First-principles data

CsICl2 (space group R-3m, no. 166) | BSE on r2SCAN | chlorine K-edge XANES linear dichroic signal 0.64 Mb | redshift of the first chlorine K-edge peak from the conduction band onset by the Bethe-Salpeter equation 3.2 eV
scandium indium selenide (Sc3InSe6) (space group R3, no. 146) | AMSET without the carriers' screening of phonons (r2SCAN's bands fitted to HSE06's, with spin-orbit coupling) | fraction of electron scattering due to polar phonons in the pure crystal at 600 K 99 % | ratio of the maximum n-type power factor along the best axis to the worst-axis power factor at the same carrier concentration (AMSET, 600 K) 3.4 | maximum n-type power factor along the best axis at 600 K (AMSET) 14.4 μW/(cm K²) | electron conductivity σ_n at 600 K (10¹⁹ electrons/cm³, AMSET) 9 S/cm | electron mobility at n = 10¹⁹ cm⁻³ and 600 K (AMSET) 6 cm2/V·s
neodymium scandium oxide (Nd3ScO6) (space group R-3, no. 148) | DFT-r2SCAN | crystallographic density D_x 6.06 g/cm^3 | energy relative to the most stable decomposition products 19 meV per atom
chalcopyrite CuAlS2 (space group I-42d, no. 122) | strained cells' stresses (r2SCAN+rVV10) | input longitudinal modulus for the AMSET calculation 142 GPa
L12 YPt3 (space group Pm-3m) | DFT-PBEsol | magnetic moment per atom 0.0 μB/atom
alpha-Bi2O3 | DFT-HSE06 | calculated direct band gap 3.51 eV | calculated SOC-corrected band gap 2.98 eV; vs lab value: band gap 2.8 eV (approximate); Bi2O3 (β, tetragonal, P-421c): band gap 2.58 eV
NdRh2Pd4InB (space group P4mm) | DFT-r2SCAN (remark: 4f moments left out) | magnetic moment per atom 0.0 μB/atom
Li2HfO3 (space group Cmmm) | DFT-HSE06 | κ_ph at 300 K along the most thermally conductive direction, from the BTE at the HSE06 level 17.82 W/mK
LaMnSbO6 (space group P312, no. 149) | a learned potential, harmonic, on a structure that the potential relaxed and DFT didn't | MLIP-predicted lowest ω_opt(Γ) (< 0 if imaginary) 133 cm⁻¹ | highest Γ-point phonon frequency without LO-TO splitting (machine-learning potential) 705 cm⁻¹ | minimum phonon frequency over cell-doubling q-points with a machine-learned interatomic potential (negative values denote imaginary frequencies) 52 cm⁻¹ | imaginary soft-mode frequency from an ML potential (most negative value, 0 if none) 0 cm⁻¹ | highest phonon wavenumber calculated with a machine-learning force field 730 cm⁻¹ | first moment of the normalised phonon DOS from a machine-learned potential 388 cm⁻¹
indium titanium nitride (InTi4N3) (space group P6_3/mmc, no. 194) | DFT-r2SCAN | root-mean-square Fermi speed ⟨v_F²⟩^(1/2) 2.50 10⁵ m/s | plasma frequency along the a axis 1.64 eV | unscreened plasma frequency along b 1.64 eV | ħω_p,c 1.91 eV
C11b Zr2Cu, (100) surface | DFT-r2SCAN | surface energy 2.0 J m-2
LiSbTeO6 (space group R3), temperature: 600, bands: hse06, carriers: electrons, doping: 19 | strained cells' stresses (r2SCAN) | input longitudinal modulus for the AMSET calculation 280 GPa
beta-LaSc3(BO3)4, temperature: 100 | DFT-HSE06 | κ_ph at 100 K along the most thermally conductive direction, from the BTE at the HSE06 level 14.07 W/mK | average lattice thermal conductivity without isotope scattering at 100 K from the Boltzmann transport equation using HSE06 12.95 W/mK | HSE06-BTE ratio of four-phonon to total scattering for heat-conducting modes at T = 100 K 13.8 % | MFP below which phonons contribute 50% of κ_lat at 100 K (HSE06, BTE) 55.3 nm | aa component of the lattice thermal conductivity tensor at 100 K (phonon Boltzmann equation, DFT-HSE06) 12.35 W/mK | HSE06 phonon thermal conductivity in the b direction at 100 K from Boltzmann transport theory 12.35 W/mK
MgNi2W3O12 (space group P2/c), (010) surface | r2SCAN+U | ionisation energy 7.0 eV
ottemannite Sn2S3 | DFT-HSE06 | minimum vertical separation between the two lowest conduction bands near the CBM (HSE06, up to 5 eV) 0.00 eV | HSE06 max(⟨m_e*⟩, ⟨m_h*⟩) 0.83 m₀
Zn3SeS2 (space group Cc, no. 9) | r2SCAN with the gap of HSE06, with independent particles | largest principal refractive index at 532 nm 2.49
BaAlBO4 (space group P2_1/c, no. 14) | DFT-r2SCAN | formation energy -3.0 eV per atom
yttrium indium selenide (Y5InSe4) (space group I4/m, no. 87) | G0W0 from r2SCAN | G0W0 electron lifetime at 2 eV 5.9 fs | inelastic mean free path of electrons at 2 eV from one-shot GW 2.5 nm | inelastic mean free path of electrons at 5 eV from one-shot GW 0.7 nm
ordered MoSe0.5S1.5 (space group P2_1/m, no. 11) | r2SCAN+rVV10 | crystallographic density D_x 5.41 g/cm^3 | energy relative to the most stable decomposition products 3 meV per atom | cohesive energy per atom 4.92 eV per atom
ZnAl intermetallic (space group R-3m, no. 166) | DFT-PBEsol | ω_log 16.6 meV | clean-limit London penetration depth 23 nm | ξ_clean 2210 nm | product λ⟨ω²⟩ of EPC constant and mean square phonon frequency 232 meV²
CaRhCu intermetallic (space group Imma, no. 74) | DFT-r2SCAN | formation energy -0.3 eV per atom
ilmenite CdTiO3 (space group R-3) | HSE06, on the structure from r2SCANh | ε_∞ (HSE06) 4.73
ZrNbO4 (space group C2/m), (010) surface | r2SCAN+rVV10 | surface energy 1.0 J m-2
Sr4OF6 (space group P4_2/nmc, no. 137), (201) surface | DFT-r2SCAN | ionisation energy 4.6 eV
OsAl3 (space group P63/mmc), (10-10) surface | DFT-r2SCAN | vacuum work function 4.3 eV
copper iron oxide (CuFeO3) (space group C2/m, no. 12), gap: HSE06, wavelength: 193, thickness: 500 | r2SCAN+U with independent particles and HSE06's gap | polarization anisotropy of the absorption onset 0.04 eV | linear absorption coefficient at a wavelength of 193 nm 101.55 per μm | theoretical maximum solar cell efficiency for a film 500 nm thick 29.8 % | high-frequency dielectric constant ε_∞ in the independent-particle approximation 9.16
Al2(C8H22N2)(PO4)2F2 (space group P-1, no. 2) | DFT-HSE06 | calculated band gap 7.6 eV
LuCuAsO (space group P4/nmm, no. 129), (103) surface | DFT-r2SCAN | surface energy 0.9 J m-2
bixbyite In2O3 (space group Ia-3, no. 206) | DFT-r2SCAN | formation energy -1.9 eV per atom; vs lab value: formation enthalpy -925.8 kJ/mol (298 K, Kubaschewski thermochemical tables)
ThMn6Ga2Sn4 intermetallic (space group P6/mmm, no. 191) | DFT-r2SCAN (remark: the magnetic order is undecided) | max. atomic moment 3.71 Bohr magnetons | magnetisation μ_0M 0.99 T | magnitude of the spin polarisation P at the Fermi energy 39 % | energy by which FM order is favored over the best competing order 1 meV per magnetic atom
Mg3PtAl3Ge2 (space group P-62m) | r2SCAN, for the best-conducting or the mean polarisation (remark: above a zero of ε1 at 1.01 eV that is too damped to count) | first plasmon energy E_p (best-conducting or mean polarisation) 16.29 eV
double perovskite Ba2FeReO6 | DFT-r2SCAN | crystallographic density D_x 7.79 g/cm^3 | energy relative to the most stable decomposition products -20 meV per atom | cohesive energy per atom 5.75 eV per atom | DOS at E_F 0.29 per eV per atom